Experiment gives C (P63/mmc) a volume of 8.82 Å³/atom (diffraction).
Task: estimate the LDA result for hexagonal graphite (C).
Answer: V/N 8.5 Å3/atom

Task: estimate the vdW-DF-cx result for YNi5 [P6/mmm].
Answer: D(E) averaged from about 0.4 eV below to about 0.4 eV above EF 1.120 states/eV per atom, spin polarization ratio near the Fermi energy -22.20 % and largest atomic spin magnetic moment 0.274 μ_B

Task: estimate the LDA result for a 2D form of VSnS2Se2 [Pm] (2L) (remark: doubtful: differences from other cells or methods may come from unequal k-meshes, smearings or other settings).
Answer: spin polarization ratio near the Fermi energy 14.04 % and largest atomic spin magnetic moment 0.464 μ_B

Q: What does PBEsol give for the (110) surface of YScAs2 [P4/mmm] (11.2 Å film)?
A: The surface energy γ is 0.74 J/m^2.

Q: What does PBE+D3(BJ) give for an In-for-vanadium substitution (In_V) in MoVS4 [P-6m2] (1 out of 4)?
A: The D(E) averaged from about 0.4 eV below to about 0.4 eV above EF is 0.399 states/eV per atom, the spin polarization ratio near the Fermi energy is 12.69 %, the net spin magnetization integrated over the cell is 1.342 μ_B and the largest atomic spin magnetic moment is 0.411 μ_B.

Q: What does PBEsol give for CoNi4Al5 [P4/mmm]?
A: The lowest zone-center optical phonon frequency (negative if imaginary) is 102.0 1/cm.

Experiment gives LiBi (P4/mmm) a = 4.75 Å (L1_0, face-centred tetragonal cell) and a density of 7.43 g/cm³ (tetragonal, X-ray).
Task: estimate the PBEsol result for CuAu-type LiBi.
Answer: length of lattice vector a 3.332 Å, c-axis lattice parameter 4.140 Å, D_calc 7.800 g cm⁻³, mean nearest-neighbor separation 3.136 Å and closest atom–atom distance 3.136 Å

Task: estimate the PBE result for a Pb-for-In substitution (PbIn) (site 1 of 2) in YIn3N4 [Pmmm] (16.7% Pb doping) (remark: doubtful: the average over energy may be far from the value at the Fermi level itself, and can even change the other way).
Answer: D(E) averaged from about 0.4 eV below to about 0.4 eV above EF 0.176 states/eV per atom

Task: estimate the PBE result for neutral Co on the Ni site (CoNi) in CoNiSi4 [R-3m] (48-atom supercell).
Answer: average outward displacement of the defect's nearest neighbors -0.029 Å and maximum host-atom displacement 0.041 Å

Q: What does PBE+D3(BJ) give for a sheet of In6Te3Se2S [Cm] (1 layer) (remark: doubtful)?
A: The IP is 5.16 eV.

Q: What does PET-MAD-S 1.6 (machine-learned potential) give for ordered Zr0.5Ti0.5Si [P21/m]?
A: The V/N is 16.3 Å3/atom.

Task: estimate the LDA result for the (001) surface of AuAg3 [C2/m] (14.7 Å film).
Answer: D(E) averaged from about 0.2 eV below to about 0.2 eV above EF 0.270 states/eV per atom

Q: What does vdW-DF-cx give for a neutral vacant Ti site (VTi) in FeOCl-type TiNBr (24-atom supercell)?
A: The calculated largest energy gap near the Fermi level is 1.187 eV and the calculated E_LUMO − E_HOMO is 0.000 eV.

Q: What does WC give for NaLiCoAlO4 [Cm]?
A: The calculated band gap is 1.19 eV.

As measured, Si (Ia-3) has a = 6.636 Å (bc8).
Task: estimate the r2SCAN result for Si-III.
Answer: length of lattice vector a 6.644 Å

Q: What does r2SCAN+SOC give for the (11-20) surface of TaMoCN [P3m1] (5.9 Å film)?
A: The D(E) averaged from about 0.2 eV below to about 0.2 eV above EF is 0.379 states/eV per atom.

Q: What does PBE+D3(BJ) give for a 2D form of 6R-PbI2 [R-3m] (2L)?
A: The cleaving energy is 0.20 J/m^2.

Task: estimate the LDA result for the (010) facet of Rb2CaHfSe4 [C2/m] (10.1 Å thick layer) (remark: doubtful: it includes the strain energy of another functional's geometry).
Answer: surface energy γ 0.59 J/m^2

Q: What does PBEsol give for Si4C3Ge [Cm] (remark: doubtful: it includes the strain energy of another functional's geometry)?
A: The ΔHf is 0.20 eV atom⁻¹.

Task: estimate the PBE result for the (110) surface of ScAg2 [I4/mmm] (7.6 Å film).
Answer: D(E) averaged from about 0.2 eV below to about 0.2 eV above EF 0.821 states/eV per atom

Q: What does PBEsol give for SnGeCSiO8 [Imm2]?
A: The maximum zone-centre phonon frequency ω_max of the modelled cell is 2450 1/cm and the hole effective mass mh* harmonically averaged over directions is 2.828 mₑ.

Task: estimate the PBEsol result for Li8HfO6 [R-3].
Answer: length of lattice vector a 5.441 Å and c-axis lattice parameter 15.33 Å

Q: What does PBEsol give for neutral H in an interstitial position (H_i) in ScAlCO [P63mc] (32-atom supercell) (remark: doubtful)?
A: The net spin magnetization integrated over the cell is 0.188 μ_B and the largest atomic spin magnetic moment is 0.030 μ_B.

Q: What does HSE06 give for the (11-20) facet of RbTlSnF6 [P3m1] (6.2 Å thick layer)?
A: The electron affinity (EA) is 1.44 eV.

Q: What does PBE give for ordered In0.5Ga0.25Al0.25N [P3m1]?
A: The calculated band gap is 0.55 eV.

Q: What does MACE-MPA-0 (machine-learned potential) give for Ba2SrZr3O9 [P-3m1]?
A: The Voigt–Reuss–Hill shear modulus is 84.45 GPa, the Hill-averaged Young's modulus is 213.7 GPa, the maximum zone-centre phonon frequency ω_max of the modelled cell is 762.0 1/cm, the E_mix (ref. BaZrO3 and SrZrO3, both Pm-3m) is 1.362 meV atom⁻¹, the Poisson's ratio (Voigt–Reuss–Hill average) is 0.265 and the polycrystalline P-wave velocity is 6.822 km/s.

Task: estimate the PBE+D3(BJ) result for a neutral Sn vacancy in SnSi3C4 [P3m1] (under -1.5% of biaxial strain in the (0001) plane (on the ordered crystal's own axes), 32-atom cell, from the pure elements) (remark: doubtful: it includes the strain energy of another functional's geometry).
Answer: formation energy 3.44 eV

Q: What does LDA give for a neutral vacant S site (VS) (site 3 of 3) in a sheet of ordered Sn0.75Si0.25S2 (24-atom supercell) (remark: doubtful)?
A: The electron affinity (EA) is 5.55 eV.

Q: What does PBE give for the (100) facet of SrPdZnSi2 [I-4m2] (8.5 Å thick layer)?
A: The workfunction is 3.79 eV.

Task: estimate the PBE result for the (110) surface of TiNbCN [P4/mmm] (4.4 Å film).
Answer: D(E) averaged from about 0.2 eV below to about 0.2 eV above EF 0.430 states/eV per atom

In the lab, ZnTe (cubic, F-43m) shows an electron affinity of 3.53 eV (298 K).
Q: What does r2SCAN+D3(BJ) give for the (110) facet of zinc-blende ZnTe (10.7 Å thick layer)?
A: The electron affinity (EA) is 3.23 eV.

Task: estimate the PBE result for the (11-20) surface of TaPbS2 [P63/mmc] (8.2 Å film) (remark: doubtful: it includes the strain energy of another functional's geometry).
Answer: surface energy γ 1.09 J/m^2